{"formula": "PbMg2F6", "sg": "P4/mmm", "xc": "HSE06", "average volume per atom [A^3/atom]": 14.0}
{"formula": "orthorhombic HgC2O2N2", "sg": "Cmce", "xc": "r2SCAN", "average volume per atom [A^3/atom]": 15.8}
{"formula": "PdPtCuZn", "sg": "P4/mmm", "xc": "r2SCAN", "average volume per atom [A^3/atom]": 13.6}
{"formula": "WCo7P2", "sg": "I4/mmm", "xc": "r2SCAN", "average volume per atom [A^3/atom]": 11.2}
{"formula": "monoclinic SrMoO3 (strontium molybdenum trioxide)", "sg": "P2_1/m", "xc": "r²SCAN+U", "average volume per atom [A^3/atom]": 12.8}
{"formula": "monoclinic Y4Co4Ga", "sg": "C2/m", "xc": "r2SCAN", "average volume per atom [A^3/atom]": 19.6}
{"formula": "Th7Ag3", "sg": "P63mc", "case": "no spin", "xc": "r2SCAN", "average volume per atom [A^3/atom]": 29.8}
{"formula": "Cu5FeS4", "sg": "P-42m", "xc": "r2SCAN", "average volume per atom [A^3/atom]": 15.8}
{"formula": "karrooite (magnesium dititanate)", "sg": "Cmcm", "xc": "r²SCAN+U", "average volume per atom [A^3/atom]": 11.4, "lab value": "volume = 11.37 Å³/atom (diffraction)"}
{"formula": "tetragonal Pb(OH)2·H2O", "sg": "P4bm", "xc": "r²SCAN+rVV10", "average volume per atom [A^3/atom]": 9.2}
{"formula": "half-Heusler ZrIrAs", "xc": "r2SCAN", "average volume per atom [A^3/atom]": 19.1}
{"formula": "monoclinic K2CuHgI5", "sg": "Cc", "xc": "r²SCAN+rVV10", "average volume per atom [A^3/atom]": 38.8}
{"formula": "monoclinic Cs3NiO2(O2)2", "sg": "C2", "xc": "r²SCAN+U", "average volume per atom [A^3/atom]": 24.9}
{"formula": "MnRuF6", "sg": "R-3", "xc": "r²SCAN+U", "average volume per atom [A^3/atom]": 13.2}
{"formula": "NaSrCdBi", "sg": "F-43m", "xc": "r2SCAN", "average volume per atom [A^3/atom]": 31.1}
{"formula": "Na10Ba2O7", "sg": "Cm", "xc": "PBEsol", "average volume per atom [A^3/atom]": 16.4}